Computed values

HSE06 hybrid DFT run on RbCu2VS4 in Ama2, no. 40 finished: calculated smallest direct gap = 2.23 eV; vs observed: band gap = 1.45 eV (optical measurement)